First-principles data

## MnSb (P63/mmc), at 7.5 GPa
DFT (LDA) results
length of lattice vector a: 3.831 Å
unit-cell parameter c: 5.195 Å
ρ_calc: 8.885 g cm⁻³
average nearest-neighbor distance: 2.565 Å
mean distance d_avg of the 8 nearest atoms from the Mn site: 2.573 Å
lab value: MnSb (hexagonal, P63/mmc) at ambient pressure: density = 6.9 g/cm³ (298 K)

## B2 ZrRu (Pm-3m), at 12 GPa
DFT-PBE results
length of lattice vector a: 3.203 Å
ρ_calc: 9.721 g cm⁻³
average nearest-neighbor distance: 2.774 Å
distance from zirconium to the closest atom in its first coordination shell: 2.774 Å
longest center-to-vertex distance in the Zr coordination polyhedron: 2.774 Å
volume change: -5.640 %
lab value: ZrRu (Pm-3m) at ambient pressure: a = 3.253 Å (diffraction)